Calculated properties

formula; space group; system; method; volume [Å³ per atom]; lab value
Ta; Fd-3m; -; AM05; 18.2; Ta (P-421m): volume 18.41 Å³/atom (diffraction)
LuYAsSb; R3m; -; OFR2; 25.5; -
AgCSc2Sn; P4/mmm; -; r²SCAN; 18.1; -
MnReTa4TiW; Pmm2; -; PET-OMat-S (machine-learned potential); 16.4; -
LaSc2Si4; Immm; -; GGA-PBEsol; 19.1; -
F6TlU; R-3; -; r²SCAN; 16.9; -
Al2NiPt; P4/mmm; -; r²SCAN; 13.1; -
Ag5Ta; P-62m; -; BEEF-vdW; 18.1; -
CuIrN4; Cmmm; -; GGA-PBEsol; 10.0; -
INpO; P4/nmm; -; rVV10; 25.0; volume 25.14 Å³/atom (diffraction)
AgAl2LiSe8Sn2; Imm2; +0.5% axial strain in the [001] direction; GGA-PBEsol; 23.3; -
InGa3Te2Se2; Cm; -3% uniaxial strain along [010]; HSE06+D3; 28.7; -
C2Ge2NbSi3; P-4m2; -; GGA-PBEsol; 14.5; -
As5Ga6P; R3; -; r²SCAN; 22.3; -
Ag2Cd2Pt; Cm; -; r²SCAN; 17.7; -
Ge5Si4C3; Pm; -; r²SCAN; 16.3; -
Cu7Pd3; C2/m; +1.2% axial strain in the [001] direction; r²SCAN; 12.6; -
BeTe4Zn3; I-42m; -; PET-OMAD-S+D3(BJ) (machine-learned potential); 25.4; -
CdCu2O2Se2Sr2; I4/mmm; -; MACE-MPA-0 (machine-learned potential); 18.6; -
MoPd7Pt; Imm2; -; PET-OMat-S (machine-learned potential); 15.2; -
Al3As2Sb; Immm; -; MACE-MPA-0 (machine-learned potential); 20.1; -
HfNO2Y; I2_12_12_1; -; PET-OMat-S+D3(BJ) (machine-learned potential); 13.0; -
HfZrN2; C2/m; +1% biaxial strain in the (001) plane; GGA-PBEsol; 11.7; -
AuCo2Hf2; P4/mbm; -; r²SCAN; 15.6; -